{"formula": "NbRuSi", "sg": "P-6m2", "case": "+1% biaxial strain in the (10-10) plane", "xc": "hybrid DFT (HSE06)", "calculated band-gap energy [eV]": 0.00, "measured": "unstrained NbRuSi (TiFeSi type, oI36, Ima2): band gap 0 eV (a metal, no gap)"}
{"formula": "tetragonal LiZrBi", "sg": "P4/nmm", "case": "on the lattice of ScZrBi", "xc": "hybrid DFT (HSE06)", "lowest Γ-point phonon frequency excluding acoustic modes (imaginary reported as negative) [1/cm]": 37.24}
{"formula": "monoclinic BaHfP₂O₈", "sg": "C2/m", "xc": "DFT (r2SCAN)", "remark": "without LO-TO splitting", "top zone-centre optical mode [1/cm]": 1197}
{"formula": "hexagonal SrHgO₂", "sg": "P6₃/mmc", "xc": "DFT (PBEsol)", "remark": "without LO-TO splitting", "top zone-centre optical mode [1/cm]": 717}
{"formula": "monoclinic Cd₂Hg₃STe₄", "sg": "Cm", "case": "-1.6% uniaxial strain along [010]", "xc": "DFT (r2SCAN)", "a-axis lattice constant [angstrom]": 23.69, "b-axis lattice constant [angstrom]": 4.487, "unit cell dimension c [angstrom]": 6.476, "density ρ [g/cc]": 6.866, "average nearest-neighbor distance ⟨d_NN⟩ [angstrom]": 2.719, "distance from cadmium to the closest atom in its first coordination shell [angstrom]": 2.545}
{"formula": "tetragonal MgIn₂Se₄", "sg": "I-42m", "xc": "DFT-LDA", "lowest Γ-point phonon frequency excluding acoustic modes (imaginary reported as negative) [1/cm]": 64.52}
{"formula": "rhombohedral Hg₂Cd₃S₅", "sg": "R3m", "xc": "GW (G0W0@r²SCAN)", "calculated minimum direct band gap [eV]": 1.110}
{"formula": "rhombohedral LaPtNiSi", "sg": "R3m", "xc": "DFT (r2SCAN)", "density ρ [g/cc]": 9.205, "average nearest-neighbor distance ⟨d_NN⟩ [angstrom]": 2.604, "a-axis lattice constant [angstrom]": 4.105, "unit cell dimension c [angstrom]": 15.60, "mean Si-site bond distance (CN = 6) [angstrom]": 2.435}
{"formula": "AlAs", "sg": "Pa-3", "xc": "PET-MAD-S 1.6+D3(BJ) (machine-learned potential)", "V/N [Å³ per atom]": 20.9, "measured": "AlAs (F-43m): volume 22.67 Å³/atom (diffraction)"}
{"formula": "tetragonal MgNiO₂", "sg": "P4/mmm", "xc": "MACE-MPA-0 (machine-learned potential)", "lowest Γ-point phonon frequency excluding acoustic modes (imaginary reported as negative) [1/cm]": 196.3}
{"formula": "monoclinic Al₄Se₃S₃", "sg": "Cm", "case": "+1% uniaxial strain along [001], other dimensions held", "xc": "HSE06+D3(BJ)", "calculated band-gap energy [eV]": 2.25}
{"formula": "tetragonal AgAl₃As₂Te₂", "sg": "P-4m2", "xc": "DFT (PBEsol)", "remark": "doubtful", "mean high-frequency relative permittivity": 9.756, "mean long-wavelength refractive index": 3.123}